Calculated properties

Q: What does PBEsol+SOC give for Pb3SiO (Pm-3m, #221)?
A: The DOS within ~0.2 eV of E_F is 0.269 states/eV per atom.

Q: What does HSE03+SOC give for BaIn6Sn2 (P4/mmm, #123) (remark: doubtful)?
A: The DOS within ~0.2 eV of E_F is 0.599 states/eV per atom.

Task: estimate the rev-vdW-DF2 result for Ta2PdPtGe2 (Pmc21, #26).
Answer: DOS within ~0.4 eV of E_F 0.536 states/eV per atom

Task: estimate the PBEsol+SOC result for MnCo5Ga4 (P4/mmm).
Answer: DOS within ~0.2 eV of E_F 0.594 states/eV per atom, highest spin moment of any atom 2.808 μ_B and largest orbital moment magnitude on any atom 0.028 μ_B

Q: What does HSE06 give for TlI-type tin(II) sulfide (+2% biaxial strain in the (010) plane, other dimensions held)?
A: The electron effective mass is 0.24 m_e.
In the lab, unstrained SnS (Pnma) shows an electron mass of 0.45 m_e (density-of-states, approximate).

Q: What does HSE06 give for Ta2Co2AlAs (Ama2, #40)?
A: The E_f is -0.4 eV/atom.

Task: estimate the LDA (VWN) result for RuAl2 (Fm-3m, #225) (on the lattice of PtAl2).
Answer: calculated VBM–CBM gap 0.0 eV
Experiment gives unstrained RuAl2 (Fddd) a band gap of 0.3 eV (polycrystal, 95% dense, Arrhenius fit of resistivity above 500 K).

Task: estimate the r2SCAN result for Ba2Ga3Al4Ge (P-4m2) (+4.5% biaxial strain in the (001) plane) (remark: doubtful).
Answer: ΔE vs. the undeformed cell 28.53 meV atom⁻¹

Q: What does SevenNet-0 (machine-learned potential) give for AuAgCl5 (C2/m, #12) (remark: doubtful: it relaxed to a cell whose proportions differ from the given one's by over 8%; without LO-TO splitting)?
A: The ω_max(Γ) is 319 1/cm.

Task: estimate the r2SCAN result for PdNi5Te6Se2 (R3m) (-1% biaxial strain in the (0001) plane).
Answer: ε_zz (z normal to the (0001) plane) 1.046 %

Q: What does PBEsol give for Mg2LaInSi (I4mm, #107)?
A: The atomic volume is 23 Å^3/atom.

Q: What does PBEsol+U give for cubic SrTiO3 (Pm-3m) (-2.4% biaxial strain in the (111) plane)?
A: The calculated VBM–CBM gap is 2.2 eV.
In experiments on unstrained SrTiO3 (perovskite, Pm-3m), the band gap is 3.25 eV (indirect).

Task: estimate the HSE06 result for Nb2RuIrO8 (Imm2, #44) (+1.5% biaxial strain in the (001) plane).
Answer: highest spin moment of any atom 0.813 μ_B

Task: estimate the r2SCAN+SOC result for MgY2 (I4/mmm, #139) (+2.25% biaxial strain in the (100) plane, other dimensions held).
Answer: DOS within ~0.2 eV of E_F 1.354 states/eV per atom, average electron speed at the Fermi level 2.196 10⁵ m/s, ΔE vs. the undeformed cell 8.392 meV atom⁻¹ and average in-plane stress (tensile positive) 1.888 GPa

Q: What does HSE06 give for Ba6Zn2HgIn3 (Immm) (+6.75% shear strain between [010] and [100])?
A: The DOS within ~0.4 eV of E_F is 0.678 states/eV per atom, the ΔE vs. the undeformed cell is 10.05 meV atom⁻¹ and the shear stress τ is 1.286 GPa.

Q: What does LDA give for CsMg4SbBi2 (P4/mmm, #123)?
A: The atomic volume is 31 Å^3/atom.

Q: What does PET-MAD-S 1.6 (machine-learned potential) give for Mg6S2Se3Te (Pm, #6)?
A: The bulk modulus K is 48 GPa.

Task: estimate the r2SCAN result for Ba2NiPtRu2Ge4 (P-4m2, #115) (+1.5% biaxial strain in the (001) plane).
Answer: calculated VBM–CBM gap 0.0 eV

Task: estimate the DD-r2SCANH result for C16H10ZnN4S4 (C2) (+2% biaxial strain in the (010) plane).
Answer: calculated lowest direct band-gap energy E_dir 4.916 eV

Q: What does PBEsol give for TiFeGa (I4mm, #107)?
A: The DOS within ~0.2 eV of E_F is 0.561 states/eV per atom, the average electron speed at the Fermi level is 1.968 10⁵ m/s, the spin polarisation of the electronic states near the Fermi level is 25.62 %, the Voigt–Reuss–Hill shear modulus is 69.41 GPa, the aggregate Young's modulus Y (VRH) is 182.1 GPa and the C11 is 219.1 GPa.

Task: estimate the mBEEF result for AuCd-type MoPt (+3% biaxial strain in the (001) plane).
Answer: DOS within ~0.2 eV of E_F 0.736 states/eV per atom, average electron speed at the Fermi level 3.595 10⁵ m/s, ΔE vs. the undeformed cell 47.61 meV atom⁻¹ and average in-plane stress (tensile positive) 16.23 GPa

Task: estimate the PET-OMat-S+D3(BJ) (machine-learned potential) result for C16H11ClO (P1) (+0.75% uniaxial strain along [010]).
Answer: atomic volume 10 Å^3/atom
When unstrained C16H11ClO (P1) is measured, the volume is 10.22 Å³/atom (100 K, diffraction).

Task: estimate the OFR2 result for CoPt2Cu2 (P-3m1, #164) (+1.2% uniaxial strain along [0001]).
Answer: magnetic moment per atom 0.4 μ_B/atom

Q: What does r2SCAN give for Cu4Al2InBS8 (C2) (+1% biaxial strain in the (001) plane, other dimensions held)?
A: The electron effective mass is 0.24 m_e.